Calculated properties

Task: estimate the HSE06+D3(BJ) result for the ordered Mg0.5Zn0.5O(11-20) surface [P3m1] (9.9 Å thick).
Answer: calculated smallest direct gap 3.669 eV
Measurements on Mg0.5Zn0.5O (alloy, P63mc) find a band gap of 4.5 eV (film).